Computed values

PBEsol run on Sc2Ca6O (Fm-3m, cubic) (remark: without LO-TO splitting) finished: highest optical phonon frequency at Γ = 239 cm-1
r2SCAN run on SnHgRb2Se4 (I-42m, tetragonal) (remark: without LO-TO splitting) finished: highest optical phonon frequency at Γ = 236 cm-1
PET-MAD-S 1.6 (machine-learned potential) run on HgPt2Sc (P4/mmm, tetragonal) (remark: without LO-TO splitting) finished: highest optical phonon frequency at Γ = 209 cm-1
LDA run on PbHgTe2 (P-4m2, tetragonal) (remark: without LO-TO splitting) finished: highest optical phonon frequency at Γ = 139 cm-1
rVV10 run on NbHf2S5Te (P3m1, trigonal) (remark: without LO-TO splitting) finished: highest optical phonon frequency at Γ = 338 cm-1
r2SCAN run on AlPtFe2C (P4/mmm, tetragonal) (remark: doubtful; without LO-TO splitting) finished: highest optical phonon frequency at Γ = 648 cm-1
EAM (force field) run on Ni2Au7 (P-31m, trigonal) (remark: without LO-TO splitting) finished: highest optical phonon frequency at Γ = 171 cm-1
SevenNet-l3i5 (machine-learned potential) run on La3Cu4Ge4 (I-43m) (remark: without LO-TO splitting) finished: highest optical phonon frequency at Γ = 284 cm-1
SevenNet-l3i5 (machine-learned potential) run on Mg4Sr4Ba (I4/mmm, tetragonal) (remark: doubtful: it relaxed to a cell whose proportions differ from the given one's by over 8%; without LO-TO splitting) finished: highest optical phonon frequency at Γ = 154 cm-1
PBEsol run on AlScY2O6 (R-3, rhombohedral), under uniaxial strain of +0.8% in the [0001] direction (remark: without LO-TO splitting) finished: highest optical phonon frequency at Γ = 709 cm-1
PET-OMAD-S (machine-learned potential) run on ordered In0.5Al0.5S (Cm, monoclinic) (remark: without LO-TO splitting) finished: highest optical phonon frequency at Γ = 496 cm-1
LDA run on HgKCl3 (Pm-3m, cubic) (remark: without LO-TO splitting) finished: highest optical phonon frequency at Γ = 264 cm-1
PET-OMat-S (machine-learned potential) run on MoAg2MgSe4 (I-4, tetragonal) (remark: not the ground state; without LO-TO splitting) finished: highest optical phonon frequency at Γ = 268 cm-1
PBEsol run on AgPd2Ge (P4/mmm, tetragonal) (remark: without LO-TO splitting) finished: highest optical phonon frequency at Γ = 210 cm-1
PBEsol run on RhReHf2 (P4/mmm, tetragonal) (remark: without LO-TO splitting) finished: highest optical phonon frequency at Γ = 194 cm-1
r2SCAN run on Cu7Rh2 (Fmmm, orthorhombic) (remark: without LO-TO splitting) finished: highest optical phonon frequency at Γ = 238 cm-1
HSE06 run on Pd6Ba2GeAs (R-3m, rhombohedral) (remark: without LO-TO splitting) finished: highest optical phonon frequency at Γ = 283 cm-1
r2SCAN run on PdS (P63/mmc), +2% biaxial strain in the (0001) plane (remark: without LO-TO splitting) finished: highest optical phonon frequency at Γ = 209 cm-1 [measured: unstrained PdS (tetragonal PdS, P42/m): highest zone-centre phonon 400.1 cm⁻¹ (ceramic, 10 K, Raman scattering)]
MACE-MPA-0 (machine-learned potential) run on Cr3W3C2N4 (P3m1, trigonal) (remark: without LO-TO splitting) finished: highest optical phonon frequency at Γ = 612 cm-1
HSE06+D3(BJ) run on C16H22Br6F2As2Sn (P-1) (remark: without LO-TO splitting) finished: highest optical phonon frequency at Γ = 3238 cm-1
PBEsol run on Ga3Hg4MgCa2 (P-4m2, tetragonal) (remark: without LO-TO splitting) finished: highest optical phonon frequency at Γ = 224 cm-1
MACE-MPA-0 (machine-learned potential) run on ordered HgS0.5Se0.5 (Pmmn, orthorhombic) (remark: without LO-TO splitting) finished: highest optical phonon frequency at Γ = 192 cm-1
PET-MAD-S 1.6 (machine-learned potential) run on KCsH2Cl4 (I422, tetragonal) (remark: without LO-TO splitting) finished: highest optical phonon frequency at Γ = 830 cm-1
BEEF-vdW run on Ge2SnS3 (P-3m1) (remark: without LO-TO splitting) finished: highest optical phonon frequency at Γ = 236 cm-1